Calculated properties

1. tetragonal gadolinium platinum beryllium silicide GdPt₂BeSi [No. 107]: DFT (r2SCAN) V/N 16.1 Å³/atom
2. cubic barium gadolinium tungsten oxide Ba₂GdWO₆ [No. 225]: DFT (r2SCAN) V/N 15.2 Å³/atom
3. monoclinic Fe₃Ga₃O₆(BO₃)₂ [No. 11]: DFT (r2SCAN) V/N 10.2 Å³/atom
4. MoReO6 [Fm-3m]: DFT-PBE V/N 13.7 Å³/atom
5. rhombohedral Be₆CN₃ [No. 148]: DFT (r2SCAN) V/N 8.2 Å³/atom
6. trigonal sodium cobalt aluminum oxide Na₃CoAl₂O₆ [No. 164]: r²SCAN+U V/N 9.4 Å³/atom
7. cubic copper vanadium sulfide CuV₄S₈ [No. 216]: DFT (r2SCAN) V/N 17.4 Å³/atom
8. cubic potassium strontium molybdenum oxide KSrMo₂O₆ [No. 216]: r²SCAN+U V/N 12.7 Å³/atom
9. monoclinic sodium thorium sulfide Na₂ThS₃ [No. 15]: HSEsol V/N 23.4 Å³/atom
10. FePO4 [Cmcm]: DFT (r2SCAN) V/N 10.8 Å³/atom; vs measured: FePO4 (P3121): volume 13.73 Å³/atom (diffraction)
11. cubic lithium copper germanide LiCu₂Ge [No. 225]: DFT-PBE V/N 12.9 Å³/atom; vs measured: volume 12.78 Å³/atom (diffraction)
12. rhodonite (CaMn₄Si₅O₁₅): r²SCAN+U V/N 11.8 Å³/atom; vs measured: volume 11.68 Å³/atom (diffraction)